Compound & Symmetry & System & Functional & Remark & Result & observed \\
\hline
Hf4Ni4Pb3Si & P-43m & - & SevenNet-0 (machine-learned potential) & - & bulk modulus K 139 GPa & - \\
ordered ZnTe0.25S0.25Se0.5 & Pm & - & HSE06@PBE & - & calculated energy gap 1.6 eV & - \\
η2-AlCu & - & - & DFT-PBEsol & - & enthalpy of formation -0.2 eV per atom & formation enthalpy -39.9 kJ/mol (η2) \\
lead(II) oxide & Pmn2_1 & two-dimensional structure, layer count 4 & PBE+D3(BJ) & - & ionization potential 4.6 eV & - \\
Si2CGe & Pmn21 & - & DFT-PBEsol & - & electronic DOS in a window of about ±0.2 eV centered on the Fermi energy 0.138 states/eV per atom & - \\
rutile SnO2 & P42/mnm & neutral O interstitial, 24-atom cell & AM05 & - & calculated width of the largest electronic gap close to EF 1.036 eV; calculated E_gap (HOMO-LUMO) 1.036 eV & undoped SnO2 (rutile, P42/mnm): band gap 3.8 eV (powder, UV-vis-NIR diffuse reflectance) \\
GaAl5P6 & C222 & neutral Al on the P site (next to 3 Al and 1 Ga), 24 atoms per supercell & hybrid DFT (HSE06) & doubtful & calculated width of the largest electronic gap close to EF 0.474 eV; total magnetic moment per cell 0.000 Bohr magnetons & - \\
LiAgF2 & Pmn2_1 & (100) surface plane, thickness t = 4.7 Å & DFT-PBEsol & - & electron affinity χ 4.1 eV & - \\